Task: estimate the r²SCAN result for rhombohedral MgTi₃Fe₄ (R3̄m, no. 166) (remark: doubtful).
Answer: theoretical E_gap 0.00 eV

Q: What does WC give for Na2CdPbO4 (P2/m)?
A: The formation energy from the elements is -1.44 eV/atom.

Task: estimate the HSE result for orthorhombic Al₂B₃As₃Sb₂ (Imm2, no. 44) (+3% uniaxial strain along [010], other dimensions held).
Answer: density of states within about 0.2 eV of the Fermi energy 0.035 states/eV per atom

Q: What does DFT-LDA give for 84R-SiC?
A: The theoretical direct gap E_g,dir is 3.110 eV.
Experimentally, SiC (3C, F-43m) has a smallest direct gap of 6.0 eV (298 K).

Q: What does r²SCAN+D3(BJ) give for monoclinic S (C2/c, no. 15) (at 8 GPa)?
A: The mean atomic volume is 19.1 Å³/atom.
Experimentally, S (Fddd) at ambient pressure has a volume of 25.52 Å³/atom (diffraction).

Task: estimate the PBEsol+DMFT result for tetragonal Mn₂Fe₃Rh₂Ni₃ (P4/mmm, no. 123).
Answer: highest long-lived on-site d-electron moment in the paramagnetic (PM) phase 2.274 μB and largest unscreened (instantaneous) d-shell local moment 2.879 μB

Q: What does MACE-MPA-0 (machine-learned potential) give for tetragonal USb₂ (P4/nmm, no. 129)?
A: The mean atomic volume is 26.8 Å³/atom.
When it is measured, the volume is 26.59 Å³/atom (diffraction).

Task: estimate the DFT-LDA result for monoclinic C₆H₁₄O₅ (C2, no. 5) (at 6 GPa) (remark: doubtful).
Answer: harmonic average of the effective mass of holes over crystal directions 1.889 m₀

Q: What does r²SCAN give for monoclinic ordered Ta₀.₅Nb₁.₅AsN (Cm, no. 8)?
A: The formation energy from the elements is -0.80 eV/atom.

Task: estimate the EAM (force field) result for tetragonal Fe₃Ni (P4/mmm, no. 123).
Answer: Debye characteristic temperature from elastic data 414.6 K

Task: estimate the GGA-PBEsol result for orthorhombic GeCSn₆ (Cmm2, no. 35).
Answer: formation energy from the elements 0.47 eV/atom

Task: estimate the r²SCAN result for hexagonal Ni₂Ge (P6̄2m, no. 189) (-1% biaxial strain in the (0001) plane).
Answer: lattice constant a 6.415 angstrom, unit-cell parameter c 2.951 angstrom, calculated density 9.001 g cm⁻³, nearest-neighbor distance averaged over all atoms 2.358 angstrom, distance from germanium to the closest atom in its first coordination shell 2.316 angstrom and maximum distance from Ge to its first-shell neighbors 2.491 angstrom

Q: What does PET-MAD-S 1.6 (machine-learned potential) give for tetragonal BaCaBi (P4/nmm, no. 129) (on the lattice of BaCaSb)?
A: The elastic constant C44 is 15.95 GPa, the VRH Poisson's ratio is 0.253, the speed of sound (longitudinal, polycrystalline) is 3.148 km s⁻¹, the polycrystalline transverse sound velocity is 1.812 km s⁻¹ and the Debye characteristic temperature from elastic data is 179.7 K.

Q: What does r²SCAN give for NbCo3 (I4/mmm) (remark: doubtful: it includes the strain energy of another functional's geometry)?
A: The formation energy from the elements is 0.01 eV/atom.
As measured, NbCo3 (phase not stated) has a formation enthalpy of -14.1 kcal/mol (298 K).

Q: What does DFT-LDA give for orthorhombic RhCu₂Al₄ (Cmmm, no. 65) (+2% biaxial strain in the (001) plane)?
A: The density of states within about 0.2 eV of the Fermi energy is 0.243 states/eV per atom.

Q: What does r²SCAN+rVV10 give for tetragonal CHN?
A: The theoretical direct gap E_g,dir is 7.034 eV.